DFT results

Task: estimate the r2SCAN result for InScGe2O7 (space group C2, #5).
Answer: lowest q = 0 optical phonon frequency ν_opt (minus sign if imaginary) 60.94 cm-1

Q: What does HSE06 give for MgAlSiN3 (space group P21) (remark: without LO-TO splitting)?
A: The highest optical phonon frequency at Γ is 912 cm-1.

Task: estimate the PBEsol result for MgNb2O6 (space group C2/m, #12) (remark: doubtful).
Answer: effective mass of electrons 1.60 m0

Task: estimate the AM05 result for Pb3SnSTe3 (space group R3m, #160) (uniaxially strained by +1% along [0001]).
Answer: total energy per atom referenced to zero strain 0.414 meV atom⁻¹ and σ (uniaxial, tension positive) 0.419 GPa

Q: What does GLLB-SC give for R-Nb2O5 (uniaxially strained by +2% along [010])?
A: The calculated band-gap energy is 4.50 eV.
Experimentally, unstrained Nb2O5 (U3O8 type) has a band gap of 3.3 eV.

Q: What does HSE06 give for Pd5Pb (space group R32, #155)?
A: The formation energy from the elements is -0.33 eV/atom.

Q: What does PBEsol give for Zn4SSe2Te (space group I-42m) (-1% uniaxial strain along [001]) (remark: without LO-TO splitting)?
A: The highest optical phonon frequency at Γ is 298 cm-1.

Q: What does HSE06 give for LiVF6 (space group C2/m, #12) (uniaxially strained by +1.2% along [001])?
A: The calculated lowest direct bandgap is 4.952 eV.

Q: What does PBEsol give for ZrRhPtPd (space group Pmmm, #47) (remark: without LO-TO splitting)?
A: The highest optical phonon frequency at Γ is 209 cm-1.

Task: estimate the rVV10 result for BiP3S2Te4 (space group R3m, #160).
Answer: lowest q = 0 optical phonon frequency ν_opt (minus sign if imaginary) -154.0 cm-1

Q: What does vdW-DF2 give for BaAgGa3 (space group I-4m2)?
A: The D(E) averaged from about 0.2 eV below to about 0.2 eV above EF is 0.548 states/eV per atom.

Q: What does r2SCAN+D3(BJ)-ATM give for LaAuAgGe2 (space group I-4m2)?
A: The D(E) averaged from about 0.2 eV below to about 0.2 eV above EF is 0.257 states/eV per atom.

Task: estimate the PET-MAD-S 1.6 (machine-learned potential) result for Al2B3N5 (space group R3m, #160) (-0.75% (0001) biaxial strain).
Answer: mean atomic volume 7.6 Å^3/atom

Task: estimate the PET-OMAD-S (machine-learned potential) result for TiNbVN3 (space group Cm, #8).
Answer: isotropic shear modulus μ (Hill approximation) 201.7 GPa, VRH-averaged elastic modulus E 489.5 GPa, Poisson's ratio from the Hill-averaged bulk and shear moduli 0.214, longitudinal wave speed cL in a polycrystal 9.028 km/s, transverse wave speed cT in a polycrystalline solid 5.447 km/s and Debye temperature from elastic wave velocities 846.1 K

Task: estimate the PBEsol result for Ca2HgO3 (space group R-3m, #166).
Answer: incompressibility 90 GPa

Q: What does HISS give for 3R-TaSe2 (space group R3m, #160)?
A: The calculated band-gap energy is 0.00 eV.
As measured, it has a band gap of 0 eV (a metal, no gap).

Task: estimate the GFN1-xTB (tight binding) result for Cu3AgCl4 (space group I-42m) (+1.6% biaxial strain in the (001) plane, other dimensions held) (remark: without LO-TO splitting).
Answer: highest optical phonon frequency at Γ 240 cm-1

Task: estimate the optB86b-vdW+SOC result for NiPd2O4 (space group Cmmm, #65).
Answer: D(E) averaged from about 0.4 eV below to about 0.4 eV above EF 0.629 states/eV per atom

Task: estimate the HSE06+D3(BJ) result for PoSe2 (space group C2/m, #12).
Answer: calculated band-gap energy 0.90 eV

Q: What does HSE03 give for HgCdSSe (space group Pmm2)?
A: The calculated lowest direct bandgap is 0.667 eV.

Q: What does HSE06 give for ordered Mg0.2Hg0.8Te (space group R3m, #160)?
A: The formation energy from the elements is -0.43 eV/atom.

Q: What does PBEsol give for Y8Si5C (space group I-4, #82) (-1.2% (001) biaxial strain)?
A: The lowest q = 0 optical phonon frequency ν_opt (minus sign if imaginary) is -56.65 cm-1.

Task: estimate the PBEsol result for LiNbO2 (space group P6_3/mmc, #194).
Answer: unit cell dimension a 2.891 Å, unit cell dimension c 10.39 Å, ρ 5.821 g/cm^3, ⟨dNN⟩ 2.110 Å and average distance from Li to its 6 nearest neighbors 2.105 Å
When LiNbO2 (P63/mmc) is measured, a = 2.906, c = 10.447 Å (hexagonal, X-ray powder diffraction).

Q: What does PBEsol give for SrSb2SnO6 (space group R3, #146)?
A: The ρ is 5.337 g/cm^3, the ⟨dNN⟩ is 2.067 Å, the unit cell dimension a is 6.016 Å, the unit cell dimension c is 16.25 Å and the average distance from Sb to its 6 nearest neighbors is 2.492 Å.

Q: What does MACE-MPA-0 (machine-learned potential) give for Heusler HfPd2Sn (space group Fm-3m, #225) (remark: without LO-TO splitting)?
A: The highest optical phonon frequency at Γ is 152 cm-1.

Q: What does PBEsol give for Sr2HfZrO6 (space group Cm, #8)?
A: The average ε∞ is 4.018 and the long-wavelength refractive index n∞ averaged over polarisation directions is 2.005.

Q: What does PBEsol give for SrTa2S5O (space group Cm, #8) (uniaxially strained by +1% along [001]) (remark: doubtful)?
A: The average ε∞ is 8.595 and the long-wavelength refractive index n∞ averaged over polarisation directions is 2.932.

Q: What does TM give for HfW2TiSi4 (space group Pm, #6)?
A: The D(E) averaged from about 0.2 eV below to about 0.2 eV above EF is 0.321 states/eV per atom.

Q: What does r2SCAN give for Ba4PI4Br (space group C2/m, #12) (-1.6% (100) biaxial strain) (remark: without LO-TO splitting)?
A: The highest optical phonon frequency at Γ is 202 cm-1.

Q: What does PET-MAD-S 1.6 (machine-learned potential) give for Ag2CdSnS3Se (space group Cm, #8) (remark: without LO-TO splitting)?
A: The highest optical phonon frequency at Γ is 319 cm-1.

Q: What does HSE06+D3(BJ) give for Zr3PtSe8 (space group P-3m1) (at 6 GPa)?
A: The mean atomic volume is 20.6 Å^3/atom.

Task: estimate the PBEsol result for SrCaPt3Zn (space group R3m) (at 10 GPa).
Answer: D(E) averaged from about 0.2 eV below to about 0.2 eV above EF 0.262 states/eV per atom